Simulation summary

In the lab, unstrained Fe2AlB2 (orthorhombic Fe2AlB2 type, Cmmm) shows an ordered moment of 1.4 μB (for Fe, neutron powder diffraction). When Fe₂AlB₂ (iron aluminum boride) in Cmmm (+2.4% strain applied along the [100] axis) is calculated with SCAN, the density of states within about 0.2 eV of the Fermi level is 0.167 states/eV per atom, the spin polarisation near the Fermi level is 43.69 % and the largest spin moment on one atom is 1.596 μB. We ran HISS on ScRhGe (scandium rhodium germanide) in P6̄2m and found that its density of states within about 0.2 eV of the Fermi level is 0.218 states/eV per atom. When Ni3Cu3Ga2 in Pmmm (+3% biaxial strain in the (010) plane) is calculated with r2SCAN+SOC, the density of states within about 0.2 eV of the Fermi level is 0.303 states/eV per atom. When Ba2YZrO6 in C2/m is calculated with SCAN, the density of states within about 0.2 eV of the Fermi level is 1.027 states/eV per atom.